| Crystal | Space group | System | Method | Remark | Result | measured |
|---|---|---|---|---|---|---|
| FeCo2Ni | I4/mmm | - | EAM (force field) | - | c44 108.1 GPa; VRH Poisson's ratio 0.344 | - |
| TlInSSe | R3m | - | GGA-PBEsol | - | c44 25.89 GPa; VRH Poisson's ratio 0.302; aggregate compressional wave velocity V_P 3.371 km s⁻¹; S-wave velocity of the polycrystalline material 1.797 km s⁻¹; Debye temperature from elastic constants 204.1 K | - |
| Mn | Fm-3m | - | r²SCAN | - | c44 195.1 GPa; VRH Poisson's ratio 0.307; aggregate compressional wave velocity V_P 7.505 km s⁻¹; S-wave velocity of the polycrystalline material 3.963 km s⁻¹; Debye temperature from elastic constants 603.3 K | Mn (A12, I-43m): transverse speed of sound 3280 m/s; Mn (I-43m): Poisson's ratio 0.24 (polycrystal, derived from measured elastic moduli), longitudinal speed of sound 5.56 km/s (298 K); Mn (cubic): Debye temperature 410 K (293 K, calorimetric) |
| PbSi4C5 | R3m | - | PET-OMat-S (machine-learned potential) | - | c44 107.5 GPa | - |
| FeSb3 | Im-3 | same cell size and shape as RhSb3 | GGA-PBEsol | - | c44 35.23 GPa; largest on-site spin moment 1.018 μB; VRH Poisson's ratio 0.228; aggregate compressional wave velocity V_P 4.192 km s⁻¹; S-wave velocity of the polycrystalline material 2.489 km s⁻¹; Debye temperature from elastic constants 281.7 K | FeSb3 (skutterudite, Im-3): Debye temperature 245 K (film, from elastic constants, nuclear inelastic scattering) |
| IrCo2Ni | P4/mmm | - | PET-OMat-S (machine-learned potential) | not the ground state | c44 156.7 GPa; VRH Poisson's ratio 0.207; aggregate compressional wave velocity V_P 4.860 km s⁻¹; S-wave velocity of the polycrystalline material 2.955 km s⁻¹; Debye temperature from elastic constants 426.0 K | - |
| AuAgZn2 | Fm-3m | - | vdW-DF-cx | - | c44 62.56 GPa; VRH Poisson's ratio 0.403 | - |
| FeNiSi4 | P4/mmm | - | PET-OMat-S (machine-learned potential) | - | c44 54.30 GPa; VRH Poisson's ratio 0.365; aggregate compressional wave velocity V_P 6.446 km s⁻¹; S-wave velocity of the polycrystalline material 2.975 km s⁻¹; Debye temperature from elastic constants 424.2 K | - |
| Al6N3AsP2 | P31m | - | PET-OMat-S (machine-learned potential) | - | c44 50.79 GPa | - |
| MgCdZn2Se4 | P3m1 | - | SevenNet-l3i5 (machine-learned potential) | - | c44 14.49 GPa | - |
| wurtzite InSb | P63mc | - | GGA-PBEsol | doubtful | c44 16.12 GPa; VRH Poisson's ratio 0.312; calculated Vickers hardness (empirical relation) 2.783 GPa; aggregate compressional wave velocity V_P 3.450 km s⁻¹; S-wave velocity of the polycrystalline material 1.803 km s⁻¹; Debye temperature from elastic constants 184.2 K | InSb (F-43m): Poisson's ratio 0.298 (isotropic average of measured elastic constants), Knoop hardness 2.16 GPa, longitudinal speed of sound 3.8 km/s, transverse speed of sound 1.91 km/s (293 K); InSb (phase not stated): Debye temperature 205 K (listed as high-temperature value) |
| HfNbC2 | P4/mmm | - | PET-OMat-S (machine-learned potential) | - | c44 154.3 GPa; VRH Poisson's ratio 0.219; aggregate compressional wave velocity V_P 6.939 km s⁻¹; S-wave velocity of the polycrystalline material 4.161 km s⁻¹; Debye temperature from elastic constants 599.9 K | - |
| SnSi5C6 | P3m1 | - | MACE-MPA-0+D3(BJ) (machine-learned potential) | - | c44 109.7 GPa | - |
| NaHgP | P63mc | - | r²SCAN | - | c44 4.76 GPa; VRH Poisson's ratio 0.312 | - |
| Mo | Im-3m | - | GGA-PBEsol | - | c44 109.6 GPa; VRH Poisson's ratio 0.301; aggregate compressional wave velocity V_P 6.565 km s⁻¹; S-wave velocity of the polycrystalline material 3.503 km s⁻¹; Debye temperature from elastic constants 469.1 K | C44 110 GPa (bcc), Poisson's ratio 0.293 (fiber), longitudinal speed of sound 6.25 km/s (polycrystal, 295 K), transverse speed of sound 3.41 km/s (bcc, at 2.25 MHz), Debye temperature 474 K (from the elastic constants, on a single crystal) |
| InAlAsBi | R3m | - | GGA-PBEsol | doubtful | c44 20.93 GPa; VRH Poisson's ratio 0.301; aggregate compressional wave velocity V_P 3.665 km s⁻¹; S-wave velocity of the polycrystalline material 1.956 km s⁻¹; Debye temperature from elastic constants 209.7 K | - |
| fcc Au | - | - | RPBE | - | c44 32.83 GPa; VRH Poisson's ratio 0.421; aggregate compressional wave velocity V_P 2.895 km s⁻¹; S-wave velocity of the polycrystalline material 1.072 km s⁻¹; Debye temperature from elastic constants 136.2 K | C44 42 GPa (fcc, 298 K), Poisson's ratio 0.44 (293 K), longitudinal speed of sound 3.37 km/s, transverse speed of sound 1.2 km/s (approximate), Debye temperature 170 K (fcc, 298 K) |
| Ti2MoCu3 | P3m1 | - | EAM (force field) | doubtful: it relaxed to a cell whose proportions differ from the given one's by over 8% | c44 33.96 GPa | - |
| L12 YAl3 | Pm-3m | - | r²SCAN | - | c44 70.16 GPa; VRH Poisson's ratio 0.170; aggregate compressional wave velocity V_P 6.856 km s⁻¹; S-wave velocity of the polycrystalline material 4.323 km s⁻¹; Debye temperature from elastic constants 530.0 K | - |
| In2AuSb3 | P-3m1 | - | MACE-MPA-0 (machine-learned potential) | - | c44 16.70 GPa | - |
| W | Im-3m | - | SCAN | - | c44 146.3 GPa; VRH Poisson's ratio 0.292; aggregate compressional wave velocity V_P 5.266 km s⁻¹; S-wave velocity of the polycrystalline material 2.853 km s⁻¹; Debye temperature from elastic constants 378.7 K | C44 151 GPa (bcc, single crystal, 298 K), Poisson's ratio 0.283 (298 K), longitudinal speed of sound 5320 m/s (293 K), transverse speed of sound 2887 m/s (293 K, annealed), Debye temperature 400 K (calorimetric, low-temperature limit) |
| hcp Al | P6_3/mmc | - | CHGNet 0.3.0 (machine-learned potential) | - | c44 9.02 GPa; VRH Poisson's ratio 0.401; aggregate compressional wave velocity V_P 5.151 km s⁻¹; S-wave velocity of the polycrystalline material 2.091 km s⁻¹; Debye temperature from elastic constants 276.2 K | Al (Fm-3m): Poisson's ratio 0.334, longitudinal speed of sound 6.42 km/s (298 K), transverse speed of sound 3140 m/s; Al (phase not stated): Debye temperature 418 K (1 to 20 K, calorimetric) |
| Pt | Fm-3m | - | GGA-PBE | - | c44 62.19 GPa; VRH Poisson's ratio 0.399; aggregate compressional wave velocity V_P 3.936 km s⁻¹; S-wave velocity of the polycrystalline material 1.613 km s⁻¹; Debye temperature from elastic constants 217.3 K | C44 76.5 GPa (fcc), Poisson's ratio 0.39 (298 K, annealed), longitudinal speed of sound 4.08 km/s (polycrystal), transverse speed of sound 1730 m/s, or 1.73 km/s (293 K), Debye temperature 225 K (fcc, 298 K) |
| Rh | Fm-3m | - | GGA-PBE | - | c44 181.2 GPa | C44 184.1 GPa (single crystal, 300 K) |